Within DFT (PBEsol), AuTiZr₂N (P4/mmm, tetragonal) (constrained to the Zr₂VAuN lattice) is found to have a magnetic moment of 0.1 μB/atom. Within HISS, ordered Cd₀.₇₅Zn₀.₂₅O (P4̄3m, cubic) (-0.5% isotropic strain within the (110) plane) is found to have a computed bandgap of 2.0 eV. As measured, unstrained Cd0.75Zn0.25O (alloy, Fm-3m) has an optical gap of 2.8 eV. RuSi₂Al₆ (P6̄2m, hexagonal) was studied in PET-OMat-S (machine-learned potential), where its c44 equals 18.92 GPa, its polycrystalline Poisson's ratio ν (Hill average) equals 0.365, its polycrystalline P-wave velocity equals 6.038 km s⁻¹, its shear sound speed (polycrystalline) equals 2.783 km s⁻¹ and its Debye characteristic temperature from elastic data equals 370.5 K. Cu₃AgIr (Cm, monoclinic) (+2.4% isotropic strain within the (001) plane) was studied in HSE12s, where its density of states within about 0.2 eV of the Fermi energy equals 0.436 states/eV per atom, its strain energy equals 14.30 meV atom⁻¹ and its mean in-plane stress (negative in compression) equals 6.392 GPa. Within PET-OMat-S (machine-learned potential), Ta4GaAlC2 (P-6m2) (remark: without LO-TO splitting) is found to have an ω_max(Γ) of 661 cm^-1. TaHf₃C₄ (Cmmm, orthorhombic) was studied in HSE06 hybrid DFT, where its Debye characteristic temperature from elastic data equals 588.7 K. Within r²SCAN+rVV10, h-boron nitride (P6₃/mmc, hexagonal) ([112̄0], [0001] shear strain component = +2.4%) is found to have an average distance from each atom to its closest neighbor of 1.444 Å, a shortest B nearest-neighbour distance of 1.444 Å and a longest B–X distance (X = first-shell neighbor) of 1.444 Å. Within r2SCAN meta-GGA, TiSn2S5Se (P3m1) is found to have a computed bandgap of 0.4 eV. CdPb₃S₂Se₂ (R3m, rhombohedral) (ε_[112̄0] = -4.5%, uniaxial) was studied in PET-OMAD-S (machine-learned potential), where its strain energy equals 8.016 meV atom⁻¹ and its uniaxial stress σ (positive in tension) equals -1.718 GPa. GaSc₂YC (P4/mmm, tetragonal) was studied in SevenNet-l3i5 (machine-learned potential), where its bulk modulus B equals 88 GPa. Within DFT-LDA, Ti5WSb2 (P-4m2) is found to have a volume of 16 A^3/atom. WMo3 (Immm) (on the lattice of TiMo3) was studied in DFT (PBEsol), where its bulk resistivity at room temperature equals 5 μΩ-cm. Within HSE06 hybrid DFT, Al₃Ge (Fm3̄m, cubic) (remark: doubtful: the k-mesh, or the interpolation on it, may be too coarse) is found to have a density of states within about 0.2 eV of the Fermi energy of 0.366 states/eV per atom and an average Fermi velocity of 12.02 10⁵ m/s. Within PET-OMat-S (machine-learned potential), In₂AlSe₂S₂ (C2/m, monoclinic) is found to have a volume of 23 A^3/atom. Within r2SCAN meta-GGA, CoSi2 (I4/mcm) is found to have a frequency of the lowest Γ-point optical mode (negative values denote imaginary frequencies) of 180.2 cm^-1. In₂Sr₂O₅ (I4̄2m, tetragonal) was studied in r2SCAN meta-GGA, where its ρ_calc equals 5.558 g/cm3, its average distance from each atom to its closest neighbor equals 2.162 Å, its a-axis length equals 5.441 Å, its c-axis length equals 9.788 Å and its ⟨dNN⟩ (Sr site, 6-fold coordination) equals 2.580 Å. Within PET-OMat-S (machine-learned potential), ordered Cd₀.₆Hg₀.₄Se (R3m, rhombohedral) (+1% (101̄0) biaxial strain, out-of-plane dimension fixed) (remark: without LO-TO splitting) is found to have an ω_max(Γ) of 173 cm^-1. AgPt₄Sr (F4̄3m, cubic) was studied in r2SCAN meta-GGA, where its ΔHf equals -0.5 eV atom⁻¹. Within HLE17, B4CO4 (I-4) (at 5 GPa) is found to have a computed lowest direct band-gap energy E_dir of 7.058 eV. Na2HgSiS4 (I-42m) was studied in HISS, where its computed bandgap equals 2.9 eV. Sn₃Si₅GeC₃ (Cm, monoclinic) was studied in HSE06 hybrid DFT (remark: doubtful: the gap is so narrow that the bands may be inverted), where its hole effective mass (harmonic mean over directions) equals 0.196 m₀. NiCaBaSbO₆ (F4̄3m, cubic) was studied in HSE06 hybrid DFT (remark: doubtful: the cell and its end members may not have kept one structure), where its energy relative to the composition-weighted average of Ba₂NiSbO₆ and Ca₂NiSbO₆ in their Fm3̄m forms equals 20.14 meV atom⁻¹. Zn2GeSiP4 (I-42m) was studied in DFT (PBEsol), where its c13 equals 63.89 GPa, its c33 equals 139.4 GPa, its c44 equals 66.17 GPa, its polycrystalline Poisson's ratio ν (Hill average) equals 0.253, its polycrystalline P-wave velocity equals 6.399 km s⁻¹ and its shear sound speed (polycrystalline) equals 3.678 km s⁻¹. Within HSE06 hybrid DFT, AuPtRhMg (Pmmm, orthorhombic) is found to have a shear sound speed (polycrystalline) of 2.098 km s⁻¹ and a Debye characteristic temperature from elastic data of 281.8 K.